DFT results

[LDA+SOC] HfCu2In (No. 225): mean atomic volume = 15.2 Å³ per atom
[BLYP] K2AcSbTe4 (No. 10): mean atomic volume = 42.4 Å³ per atom
[BEEF-vdW] NbB (No. 62): mean atomic volume = 11.5 Å³ per atom; vs lab value: NbB (Cmcm): volume 11.39 Å³/atom (diffraction)
[mBEEF] BaPdAlSi2 (No. 107): mean atomic volume = 20.5 Å³ per atom
[GGA-PBEsol] Li2PtO3 (No. 12), at 10 GPa: mean atomic volume = 8.6 Å³ per atom
[AM05] NaPbH (P21/m): mean atomic volume = 22.9 Å³ per atom
[r²SCAN+D3(BJ)] MgTe (No. 166), under uniaxial strain of +2% in the [11-20] direction: mean atomic volume = 33.0 Å³ per atom; vs lab value: unstrained MgTe (P63mc): volume 32.42 Å³/atom (diffraction)
[PET-OMat-S (machine-learned potential)] YAsTe (No. 129), at 1.5 GPa: mean atomic volume = 24.7 Å³ per atom
[PET-OMat-S (machine-learned potential)] ScZrAl4 (No. 216): mean atomic volume = 17.9 Å³ per atom
[LDA] InGa2AlAs4 (No. 82): mean atomic volume = 23.3 Å³ per atom
[r²SCAN] LiBeN (No. 194): mean atomic volume = 7.7 Å³ per atom; vs lab value: LiBeN (P21/c): volume 8.58 Å³/atom (diffraction)
[HISS] InGeI2Br (No. 8): mean atomic volume = 37.4 Å³ per atom